Calculated properties

r2SCAN run on Mo₇Ti (Cmmm) finished: density of states within about 0.4 eV of the Fermi level = 0.521 states/eV per atom
r2SCAN run on NiPt (P-6m2), (11-20) surface, 5.4 Å film finished: density of states within about 0.2 eV of the Fermi level = 0.892 states/eV per atom, spin polarisation near the Fermi level = -57.01 %, largest spin moment on one atom = 1.065 μB
PBE run on Y2ScInN4 (I-4m2), O substituting for N (next to 1 In, 2 Sc and 3 Y), 1 in 16 (remark: doubtful) finished: substitution energy = -2.79 eV
MACE-MPA-0 (machine-learned potential) run on Zn₃Hg₂S₅ (Cm), V_{S} (q = 0) (site 3 of 5), pure-element reservoirs, 30-atom supercell finished: formation energy = 3.79 eV
LDA run on (100) B27 TiSi surface, 9.6 Å thick layer finished: mean distance to the nearest neighbour = 2.426 Å, distance between the film's outermost nuclei = 8.016 Å, shortest distance between two atoms = 2.355 Å
PBEsol run on Mg₃Pb₂As₂O₂ (I4/mmm), Mgᵢ (q = 0), pure-element reservoirs, 36-atom supercell finished: formation energy = 1.69 eV
CHGNet 0.3.0 (machine-learned potential) run on (112̄0) AlCo surface (R3̄m), 8.1 Å thick layer finished: surface energy = 1.67 J/m2
PBE+D3(BJ) run on Sn₃SSe₅ (P3m1), Sb_{Sn} (site 3 of 3), sublattice concentration 1/12 finished: lattice constant a = 3.809 Å, lattice constant c = 18.01 Å, mean distance from the doped site to its 6 nearest neighbours = 2.761 Å, change in volume per atom = -0.306 %
PBEsol run on Ge₂SnSiO₈ (Pm) finished: mean distance from Si to its 6 nearest neighbours = 1.827 Å, mean distance from Sn to its 6 nearest neighbours = 2.033 Å
PBEsol run on (010) TiZrGe₂ surface (Amm2), 3.9 Å thick layer finished: density of states within about 0.2 eV of the Fermi level = 1.250 states/eV per atom
PET-OMat-S (machine-learned potential) run on GeSb₂Te₄ (R3̄m), Si_{Sb}, sublattice concentration 1/8 finished: substitution energy = 0.43 eV
r2SCAN run on In4GaP5 (Imm2), (100) surface, 8.2 Å film finished: electron affinity = 3.93 eV
PBE run on (110) antifluorite PbMg₂ surface, 9.8 Å thick layer finished: surface energy = 0.48 J/m2
rev-vdW-DF2 run on WC-type TaAs, V_{As} (q = 0), supercell of 36 atoms finished: density of states within about 0.4 eV of the Fermi level = 0.268 states/eV per atom
PBE run on Al₂Nb₃HfC₂ (P3m1), Ta_{Nb} (site 2 of 3), sublattice concentration 1/12 finished: substitution energy = 0.04 eV
PBEsol run on MgZn3O4 (Cm), (010) surface, 8.1 Å film finished: mean distance to the nearest neighbour = 1.919 Å, distance between the film's outermost nuclei = 6.542 Å, shortest distance between two atoms = 1.858 Å
PBE run on (100) CdMg₅O₆ surface (C2/m), 13.9 Å thick layer finished: ionization energy = 4.42 eV
PBE run on SiGe (P3m1), V_{Si} (q = 0) (site 1 of 6), supercell of 48 atoms (remark: doubtful) finished: net spin moment of the cell = 0.318 μB, largest spin moment on one atom = 0.038 μB
PBEsol run on Al₄PAs₃ (Pm) finished: static dielectric constant = 11.3
PBE+D3(BJ) run on In₂TeSe (Cm), two-dimensional crystal, 2 ML finished: calculated smallest direct gap = 0.975 eV
PBE run on Zr₃CN₂ (P3̄m1), Pb_{Zr} (next to 6 N), sublattice concentration 1/12 finished: density of states within about 0.4 eV of the Fermi level = 0.245 states/eV per atom
LDA run on MnCu2 (P-3m1), (0001) surface, 6.2 Å film (remark: doubtful) finished: surface energy = 2.10 J/m2
HSE06 run on (001) scheelite ZrGeO₄ surface, 5.3 Å thick layer finished: ionization energy = 8.58 eV
PET-OMAD-S (machine-learned potential) run on rock-salt PbS finished: formation energy = -0.55 eV/atom; vs expt.: formation enthalpy = -98.3 kJ/mol (cubic, 298 K)
PBE run on Ge₄S₂SeTe (Pm), two-dimensional crystal, 2 ML (remark: doubtful) finished: ionization energy = 3.97 eV
PBE run on AlInSc₂N₄ (Pmmm), V_{In} (q = 0), supercell of 32 atoms finished: mean outward shift of the defect site's first shell of neighbours = 0.104 Å, largest shift of a host atom = 0.178 Å
WC run on FeNi5O6 (C2/m), Cu substituting for Ni (site 1 of 3), 1 in 10 (remark: not the ground state) finished: density of states within about 0.4 eV of the Fermi level = 0.699 states/eV per atom, spin polarisation near the Fermi level = -41.22 %, net spin moment of the cell = 25.06 μB, largest spin moment on one atom = 3.821 μB
r2SCAN run on rock-salt AgCl (Fm-3m), (001) surface, 22.2 Å film finished: mean distance to the nearest neighbour = 2.755 Å, distance between the film's outermost nuclei = 19.56 Å, shortest distance between two atoms = 2.714 Å
HSE03 run on (110) NaCl-type SnSe surface, 6.3 Å thick layer finished: calculated band gap = 0.00 eV; vs expt.: bulk SnSe (Pnma): band gap = 0.88 eV (polycrystal, 95% dense, UV-Vis-NIR reflectance)
PET-MAD-S 1.6 (machine-learned potential) run on MoP₂ (Cmc2₁) finished: volume = 14.8 Å³/atom
PBE run on (101̄0) ZrCe₂O₆ surface (P3̄m1), 6.6 Å thick layer finished: mean distance to the nearest neighbour = 2.117 Å, distance between the film's outermost nuclei = 5.509 Å, shortest distance between two atoms = 2.034 Å
PBEsol run on MoWS₃Se, Sc_{Mo} in a sheet, dopant: Sc, 25% (remark: doubtful) finished: work function = 5.74 eV